Calculated properties

Cd2ZnS3 [Cmc21] by HSE => average volume per atom 23.5 Å3/atom
KAgCl2 [R-3m] by r²SCAN => clamped-ion dielectric permittivity ε(∞) 3.05, lowest optical phonon frequency 72 1/cm, highest zone-centre phonon wavenumber with the longitudinal-optical (LO) correction 212 1/cm, ν(Ag) for oscillation in unison with its own images 65 1/cm
NaCuZrS3 [Cmcm] by r2SCAN+rVV10 => average volume per atom 19.1 Å3/atom
BaZnIn3 [I4mm] by r²SCAN => total magnetic moment per atom 0.00 μB per atom
Li5Al3Si2P2 [P-4m2] by DD-r2SCANH => excess of the smallest direct bandgap over the fundamental bandgap at the DD-r2SCANH level 0.00 eV
MgTiRh2 [Fm-3m] by r²SCAN => average volume per atom 14.5 Å3/atom
cubic Cs2NaFeCl6 by r2SCAN+rVV10 => calculated direct band gap 1.66 eV; vs measured: optical gap = 2.1 eV (roughly, at room temperature, by optical absorption and photoluminescence, on a single crystal)
NaAg(NO3)2 [R-3] by TASK => calculated difference between the minimum direct gap and the fundamental gap with the TASK functional 0.15 eV
InAsO4 [I-4] by a calculation of effective masses (r2SCAN on HSE06's structure, without spin-orbit coupling) => direction-averaged hole mass 10.22 m₀, electron density-of-states effective mass 0.52 m₀, m*e along the lightest axis 0.50 m₀, electron effective mass in the heaviest direction 0.55 m₀, CB to CB+1 separation ΔE at the CBM k-point 5.00 eV, density of states effective mass of holes mdh 21.20 m₀
AsIO2F4 [C2] by r2SCAN+D4 => electric field gradient Vzz at the I site -192.39 10²¹ V/m², EFG asymmetry parameter η at I 0.24, frequency of the upper ¹²⁷I NQR line 949.8 MHz
PtInAl [R-3m] by r²SCAN => E_f -0.76 eV atom⁻¹
Tl2MoO4 [Fd-3m] by r²SCAN => D_calc 7.10 g/cm^3, E_compound − E_competing phases 41 meV atom⁻¹, cohesive energy Ec 4.66 eV atom⁻¹
Ca2NiSe [Cmcm] by r²SCAN => total magnetic moment per atom 0.00 μB per atom
In3Si2H2S3 [P21/m] by DD-RSH-CAM with spin-orbit coupling => calculated band gap Eg 1.78 eV
LiAlO2 [P3m1] by r²SCAN => calculated band gap Eg 7.12 eV
SrAl6Si4 [R-3c] by GGA-PBEsol => D_calc 3.02 g/cm^3, electronic density of states at the Fermi level N(EF) 0.51 per eV per atom
AcReN3 [Pm-3m] by isotropic Eliashberg theory in PBEsol => superconducting Tc within the isotropic approximation to Eliashberg theory 3.3 K
ZrNb3 [P4/nmm] by GGA-PBEsol => total magnetic moment per atom 0.00 μB per atom
CaLa3ON3 [Pmm2] by r2SCAN+rVV10 => calculated direct band gap 0.65 eV
Ac2RuZn [Fm-3m] by r²SCAN => average volume per atom 26.9 Å3/atom
Li2PbBi [Fm-3m] by r2SCAN+rVV10 => E_f -0.36 eV atom⁻¹
Sr2Au5Cd6O2 [I4/mmm] by r2SCAN+rVV10 => total magnetic moment per atom 0.00 μB per atom
BePo [P63mc] by HSE => E_f -0.17 eV atom⁻¹
LuHS [P-6m2] by r2SCAN+D4 => electron density-of-states effective mass 0.31 m₀, closest approach in energy of the next band to the lowest conduction band in the vicinity of the CBM 2.24 eV, m*e along the lightest axis 0.24 m₀, electron effective mass in the heaviest direction 0.55 m₀, CB to CB+1 separation ΔE at the CBM k-point 2.74 eV, density of states effective mass of holes mdh 0.29 m₀